First-principles data

[r2SCAN+SOC] Lu2HfC2 (Immm): density of electronic states g(E) within roughly 0.4 eV on either side of the Fermi level = 0.360 states/eV per atom
[N12] Ag2TiInO4 (C2/m) (remark: not the ground state): density of electronic states g(E) within roughly 0.4 eV on either side of the Fermi level = 0.454 states/eV per atom, maximum site-projected spin moment = 0.170 Bohr magnetons
[HISS] A15 W: density of electronic states g(E) within roughly 0.4 eV on either side of the Fermi level = 0.237 states/eV per atom
[PBEsol] RbKTl2In4Te4 (C2/m): density of electronic states g(E) within roughly 0.4 eV on either side of the Fermi level = 0.257 states/eV per atom
[HSE06] W2Cr3Mo (Amm2): density of electronic states g(E) within roughly 0.4 eV on either side of the Fermi level = 0.445 states/eV per atom, highest Γ-point phonon frequency of the simulation cell = 369.8 1/cm, energy relative to the composition-weighted average of WCr2 and WMo2 in their I4/mmm forms = 42.97 meV atom⁻¹
[WC] Fe2AlB2 (Cmmm): density of electronic states g(E) within roughly 0.4 eV on either side of the Fermi level = 0.446 states/eV per atom, spin polarization near the Fermi level = -9.01 %, maximum site-projected spin moment = 1.345 Bohr magnetons [experimental value: ordered moment = 1.3 μB (for Fe, at 8 K, by neutron diffraction, on a powder)]
[HSE06] Cu10AgAu (C2/m): density of electronic states g(E) within roughly 0.4 eV on either side of the Fermi level = 0.238 states/eV per atom, energy relative to the composition-weighted average of Cu5Au and Cu5Ag in their Cmmm forms = -1.151 meV atom⁻¹
[LDA] Nb5Zn (Cmmm): density of electronic states g(E) within roughly 0.4 eV on either side of the Fermi level = 0.991 states/eV per atom
[PBEsol] Ni5AuSn6 (R-3), at 8 GPa: density of electronic states g(E) within roughly 0.4 eV on either side of the Fermi level = 0.442 states/eV per atom
[optB88-vdW] Hf2Zr4TiVN4 (Imm2): density of electronic states g(E) within roughly 0.4 eV on either side of the Fermi level = 0.549 states/eV per atom
[PBEsol] V3Si5Ge (C2): density of electronic states g(E) within roughly 0.4 eV on either side of the Fermi level = 0.476 states/eV per atom, isotropic shear modulus μ (Hill approximation) = 150.2 GPa, VRH Young's modulus = 353.0 GPa, highest Γ-point phonon frequency of the simulation cell = 424.8 1/cm, energy relative to the composition-weighted average of VGe2 and VSi2 in their P6222 forms = 15.30 meV atom⁻¹, Poisson's ratio (Voigt–Reuss–Hill average) = 0.175
[WC] ZrTiTa4Mo6 (C2/m), at 5 GPa: density of electronic states g(E) within roughly 0.4 eV on either side of the Fermi level = 0.992 states/eV per atom
[LDA] SrAgBr6 (P-1): density of electronic states g(E) within roughly 0.4 eV on either side of the Fermi level = 0.394 states/eV per atom
[WC] Ba2Sb (I4/mmm) (remark: doubtful): density of electronic states g(E) within roughly 0.4 eV on either side of the Fermi level = 0.550 states/eV per atom
[HSE06] Au2Ag2In3Sn5 (Fmm2): density of electronic states g(E) within roughly 0.4 eV on either side of the Fermi level = 0.336 states/eV per atom, energy relative to the composition-weighted average of AuAgIn4 and AuAgSn4 in their P4/mmm forms = -7.984 meV atom⁻¹
[r2SCAN] Sr2Ca2Ru4SiGe3 (I4mm), +2.4% biaxial strain in the (001) plane: density of electronic states g(E) within roughly 0.4 eV on either side of the Fermi level = 0.358 states/eV per atom, E(ε) − E(0) = 13.26 meV atom⁻¹, mean in-plane stress σ∥ (positive = tensile) = 4.073 GPa